Computed values

LaN₂ (space group C2/c, monoclinic)
functional: DFT-r2SCAN
maximum zone-center phonon frequency without the nonanalytic correction: 1330 cm⁻¹
frequency of the lowest-lying optical mode: 100 cm⁻¹
root mean square phonon frequency ω_rms: 490 cm⁻¹

CdCl₂ (space group Pnnm, orthorhombic)
functional: r2SCAN+rVV10
maximum zone-center phonon frequency without the nonanalytic correction: 285 cm⁻¹
frequency ω of the phonon with the highest Raman intensity: 198 cm⁻¹
Raman scattering efficiency of the strongest peak above 50 cm⁻¹: 142.3 10⁻⁹ per cm and steradian
total Raman efficiency S_tot for shifts above 50 cm⁻¹ without LO lines: 283.0 10⁻⁹ per cm and steradian
area fraction of the most intense Raman band among all bands above 50 cm⁻¹ (excluding longitudinal modes): 50 %

monoclinic K₂TeCl₆
functional: r2SCAN+rVV10
maximum zone-center phonon frequency without the nonanalytic correction: 284 cm⁻¹
Raman shift of the strongest line from 120 to 400 cm⁻¹: 284 cm⁻¹
scattering efficiency S of the strongest band at Raman shifts from 120 to 400 cm⁻¹: 639.7 10⁻⁹ per cm and steradian
Raman efficiency summed over all non-longitudinal modes between 120 and 400 cm⁻¹: 1719.1 10⁻⁹ per cm and steradian
area of the dominant Raman band in the 120–400 cm⁻¹ window normalised to the whole-spectrum area: 33 %
experiment: K2TeCl6 (phase not stated): highest zone-centre phonon 301 cm⁻¹ (Raman-active A1g Te-Cl stretch, IR and Raman)

CsBiSbF₇ (space group P1, triclinic)
functional: DFT-r2SCAN
maximum zone-center phonon frequency without the nonanalytic correction: 516 cm⁻¹
Raman shift of the strongest line from 120 to 400 cm⁻¹: 234 cm⁻¹
scattering efficiency S of the strongest band at Raman shifts from 120 to 400 cm⁻¹: 44.6 10⁻⁹ per cm and steradian
Raman efficiency summed over all non-longitudinal modes between 120 and 400 cm⁻¹: 176.0 10⁻⁹ per cm and steradian
area of the dominant Raman band in the 120–400 cm⁻¹ window normalised to the whole-spectrum area: 13 %

YCu₂Ag₃ (space group P6/mmm, hexagonal)
functional: DFT-r2SCAN
maximum zone-center phonon frequency without the nonanalytic correction: 245 cm⁻¹
frequency of the lowest-lying optical mode: 20 cm⁻¹
ν(Y) for oscillation in unison with its own images: 76 cm⁻¹

GePoO₄ (space group I4₁/amd, tetragonal)
functional: DFT-r2SCAN
maximum zone-center phonon frequency without the nonanalytic correction: 837 cm⁻¹
Raman shift of the strongest line from 700 to 1400 cm⁻¹: 814 cm⁻¹
scattering efficiency S of the strongest band at Raman shifts from 700 to 1400 cm⁻¹: 123.0 10⁻⁹ per cm and steradian
Raman efficiency summed over all non-longitudinal modes between 700 and 1400 cm⁻¹: 190.2 10⁻⁹ per cm and steradian
area of the dominant Raman band in the 700–1400 cm⁻¹ window normalised to the whole-spectrum area: 14 %

Sr₂SnS₃F₂ (space group Pnma, orthorhombic)
functional: DFT-r2SCAN
maximum zone-center phonon frequency without the nonanalytic correction: 426 cm⁻¹
Raman shift of the strongest line from 120 to 400 cm⁻¹: 304 cm⁻¹
scattering efficiency S of the strongest band at Raman shifts from 120 to 400 cm⁻¹: 742.6 10⁻⁹ per cm and steradian
Raman efficiency summed over all non-longitudinal modes between 120 and 400 cm⁻¹: 1593.7 10⁻⁹ per cm and steradian
area of the dominant Raman band in the 120–400 cm⁻¹ window normalised to the whole-spectrum area: 43 %

Rb₃AgPdO₄ (space group Cmcm, orthorhombic)
functional: DFT-r2SCAN
maximum zone-center phonon frequency without the nonanalytic correction: 586 cm⁻¹
strongest IR peak wavenumber: 471 cm⁻¹
ratio of strongest-line to total infrared intensity (I_max/I_tot): 47 %
integrated intensity of the strongest infrared band: 1377 km/mol per formula unit
volume-normalised total infrared band strength: 16.75 km/mol per Å³

calomel (HgCl)
functional: r2SCAN+rVV10
maximum zone-center phonon frequency without the nonanalytic correction: 266 cm⁻¹
Raman shift of the strongest line from 120 to 400 cm⁻¹: 161 cm⁻¹
scattering efficiency S of the strongest band at Raman shifts from 120 to 400 cm⁻¹: 2278.4 10⁻⁹ per cm and steradian
Raman efficiency summed over all non-longitudinal modes between 120 and 400 cm⁻¹: 3917.4 10⁻⁹ per cm and steradian
area of the dominant Raman band in the 120–400 cm⁻¹ window normalised to the whole-spectrum area: 58 %
experiment: highest zone-centre phonon 270 cm⁻¹ (A1g symmetric Hg-Cl stretch, Raman)

PbTi(BO3)2 (space group R-3)
functional: DFT-r2SCAN
maximum zone-center phonon frequency without the nonanalytic correction: 1225 cm⁻¹
Raman shift of the strongest line from 120 to 400 cm⁻¹: 380 cm⁻¹
scattering efficiency S of the strongest band at Raman shifts from 120 to 400 cm⁻¹: 343.9 10⁻⁹ per cm and steradian
Raman efficiency summed over all non-longitudinal modes between 120 and 400 cm⁻¹: 405.7 10⁻⁹ per cm and steradian
area of the dominant Raman band in the 120–400 cm⁻¹ window normalised to the whole-spectrum area: 25 %

NbFeP (space group Pnma, orthorhombic)
functional: DFT-r2SCAN
maximum zone-center phonon frequency without the nonanalytic correction: 437 cm⁻¹
frequency of the lowest-lying optical mode: 144 cm⁻¹
root mean square phonon frequency ω_rms: 292 cm⁻¹

NaCON (space group R3̄c, rhombohedral)
functional: DFT-r2SCAN
maximum zone-center phonon frequency without the nonanalytic correction: 1600 cm⁻¹
Raman shift of the strongest line from 120 to 400 cm⁻¹: 162 cm⁻¹
scattering efficiency S of the strongest band at Raman shifts from 120 to 400 cm⁻¹: 46.1 10⁻⁹ per cm and steradian
Raman efficiency summed over all non-longitudinal modes between 120 and 400 cm⁻¹: 69.1 10⁻⁹ per cm and steradian
area of the dominant Raman band in the 120–400 cm⁻¹ window normalised to the whole-spectrum area: 25 %

WO₂F₂·H₂O (space group Pmn2₁, orthorhombic)
functional: r2SCAN+rVV10
maximum zone-center phonon frequency without the nonanalytic correction: 3685 cm⁻¹

K₃ReH₆ (space group Fm3̄m, cubic)
functional: DFT-r2SCAN
maximum zone-center phonon frequency without the nonanalytic correction: 1917 cm⁻¹
frequency of the lowest-lying optical mode: -18 cm⁻¹

Heusler ScAg₂In
functional: r2SCAN+rVV10
maximum zone-center phonon frequency without the nonanalytic correction: 203 cm⁻¹
frequency of the lowest-lying optical mode: 100 cm⁻¹
ν(Sc) for oscillation in unison with its own images: 190 cm⁻¹

RbK(BrO₃)₂ (space group R3m, rhombohedral)
functional: DFT-r2SCAN
maximum zone-center phonon frequency without the nonanalytic correction: 812 cm⁻¹
Raman shift of the strongest line from 700 to 1400 cm⁻¹: 800 cm⁻¹
scattering efficiency S of the strongest band at Raman shifts from 700 to 1400 cm⁻¹: 324.9 10⁻⁹ per cm and steradian
Raman efficiency summed over all non-longitudinal modes between 700 and 1400 cm⁻¹: 677.2 10⁻⁹ per cm and steradian
area of the dominant Raman band in the 700–1400 cm⁻¹ window normalised to the whole-spectrum area: 39 %

Li₈Pb₃ (space group R3̄m, rhombohedral)
functional: DFT-r2SCAN
maximum zone-center phonon frequency without the nonanalytic correction: 335 cm⁻¹
frequency of the lowest-lying optical mode: 42 cm⁻¹
root mean square phonon frequency ω_rms: 237 cm⁻¹

LaY₂Si₂ (space group Cmmm, orthorhombic)
functional: DFT-r2SCAN
maximum zone-center phonon frequency without the nonanalytic correction: 350 cm⁻¹
frequency of the lowest-lying optical mode: 81 cm⁻¹
ν(La) for oscillation in unison with its own images: 82 cm⁻¹

PbCl2-type SnCl₂
functional: r2SCAN+rVV10
maximum zone-center phonon frequency without the nonanalytic correction: 254 cm⁻¹
frequency ω of the phonon with the highest Raman intensity: 202 cm⁻¹
Raman scattering efficiency of the strongest peak above 50 cm⁻¹: 634.0 10⁻⁹ per cm and steradian
total Raman efficiency S_tot for shifts above 50 cm⁻¹ without LO lines: 2389.2 10⁻⁹ per cm and steradian
area fraction of the most intense Raman band among all bands above 50 cm⁻¹ (excluding longitudinal modes): 27 %

Rb4(N3)3I (space group I4/mmm)
functional: r2SCAN+rVV10
maximum zone-center phonon frequency without the nonanalytic correction: 2126 cm⁻¹
scattering efficiency S of the strongest band at Raman shifts from 120 to 400 cm⁻¹: 113.6 10⁻⁹ per cm and steradian
Raman efficiency summed over all non-longitudinal modes between 120 and 400 cm⁻¹: 205.2 10⁻⁹ per cm and steradian
area of the dominant Raman band in the 120–400 cm⁻¹ window normalised to the whole-spectrum area: 11 %

LaInMo₂O₈ (space group P4/nnc, tetragonal)
functional: DFT-r2SCAN
maximum zone-center phonon frequency without the nonanalytic correction: 929 cm⁻¹

TiMoH₃ (space group Cmme, orthorhombic)
functional: DFT-r2SCAN
maximum zone-center phonon frequency without the nonanalytic correction: 1543 cm⁻¹
frequency of the lowest-lying optical mode: 117 cm⁻¹
ν(H) for oscillation in unison with its own images: 1331 cm⁻¹

YTi₂O₅F (space group Cm, monoclinic)
functional: DFT-r2SCAN
maximum zone-center phonon frequency without the nonanalytic correction: 771 cm⁻¹
Raman shift of the strongest line from 120 to 400 cm⁻¹: 169 cm⁻¹
scattering efficiency S of the strongest band at Raman shifts from 120 to 400 cm⁻¹: 944.3 10⁻⁹ per cm and steradian
Raman efficiency summed over all non-longitudinal modes between 120 and 400 cm⁻¹: 1615.9 10⁻⁹ per cm and steradian
area of the dominant Raman band in the 120–400 cm⁻¹ window normalised to the whole-spectrum area: 40 %

Li₂TcSi₃ (space group P6₃/mmc, hexagonal)
functional: DFT-r2SCAN
maximum zone-center phonon frequency without the nonanalytic correction: 443 cm⁻¹
frequency of the lowest-lying optical mode: 45 cm⁻¹
root mean square phonon frequency ω_rms: 267 cm⁻¹

KZn(SO4)Cl (space group P4/n)
functional: DFT-r2SCAN
maximum zone-center phonon frequency without the nonanalytic correction: 1178 cm⁻¹
strongest IR peak wavenumber: 1097 cm⁻¹
ratio of strongest-line to total infrared intensity (I_max/I_tot): 55 %
integrated intensity of the strongest infrared band: 2205 km/mol per formula unit
volume-normalised total infrared band strength: 29.68 km/mol per Å³

scheelite-type CaMoO₄ (space group I4₁/a, tetragonal)
functional: r2SCAN+rVV10
maximum zone-center phonon frequency without the nonanalytic correction: 897 cm⁻¹
Raman shift of the strongest line from 120 to 400 cm⁻¹: 326 cm⁻¹
scattering efficiency S of the strongest band at Raman shifts from 120 to 400 cm⁻¹: 193.9 10⁻⁹ per cm and steradian
Raman efficiency summed over all non-longitudinal modes between 120 and 400 cm⁻¹: 468.8 10⁻⁹ per cm and steradian
area of the dominant Raman band in the 120–400 cm⁻¹ window normalised to the whole-spectrum area: 15 %
experiment: highest zone-centre phonon 879 cm⁻¹ (spontaneous Raman)

TaV₃H₄ (space group C2/m, monoclinic)
functional: DFT-r2SCAN
maximum zone-center phonon frequency without the nonanalytic correction: 1598 cm⁻¹
frequency of the lowest-lying optical mode: 156 cm⁻¹
ν(H) for oscillation in unison with its own images: 1383 cm⁻¹

BaCu₂Ga (space group R3̄m, rhombohedral)
functional: DFT-r2SCAN
maximum zone-center phonon frequency without the nonanalytic correction: 215 cm⁻¹
frequency of the lowest-lying optical mode: 51 cm⁻¹
ν(Ba) for oscillation in unison with its own images: 61 cm⁻¹

LiCaAs (space group P4/nmm, tetragonal)
functional: r2SCAN+rVV10
maximum zone-center phonon frequency without the nonanalytic correction: 419 cm⁻¹
frequency ω of the phonon with the highest Raman intensity: 366 cm⁻¹
Raman scattering efficiency of the strongest peak above 50 cm⁻¹: 348.1 10⁻⁹ per cm and steradian
total Raman efficiency S_tot for shifts above 50 cm⁻¹ without LO lines: 1392.5 10⁻⁹ per cm and steradian
area fraction of the most intense Raman band among all bands above 50 cm⁻¹ (excluding longitudinal modes): 25 %

InGaCl₆ (space group P312, trigonal)
functional: r2SCAN+rVV10
maximum zone-center phonon frequency without the nonanalytic correction: 300 cm⁻¹
Raman shift of the strongest line from 120 to 400 cm⁻¹: 281 cm⁻¹
scattering efficiency S of the strongest band at Raman shifts from 120 to 400 cm⁻¹: 220.9 10⁻⁹ per cm and steradian
Raman efficiency summed over all non-longitudinal modes between 120 and 400 cm⁻¹: 435.4 10⁻⁹ per cm and steradian
integrated intensity of the dominant Raman line in the 120 to 400 cm⁻¹ window normalised to the sum over all lines above 50 cm⁻¹ (LO lines excluded): 49 %

BaPd₃As₂ (space group P6/mmm, hexagonal)
functional: DFT-r2SCAN
maximum zone-center phonon frequency without the nonanalytic correction: 168 cm⁻¹
frequency of the lowest-lying optical mode: 53 cm⁻¹
ν(Ba) for oscillation in unison with its own images: 74 cm⁻¹

LaPdIn₂ (space group Cmcm, orthorhombic)
functional: DFT-r2SCAN
maximum zone-center phonon frequency without the nonanalytic correction: 154 cm⁻¹
frequency of the lowest-lying optical mode: 67 cm⁻¹
ν(La) for oscillation in unison with its own images: 98 cm⁻¹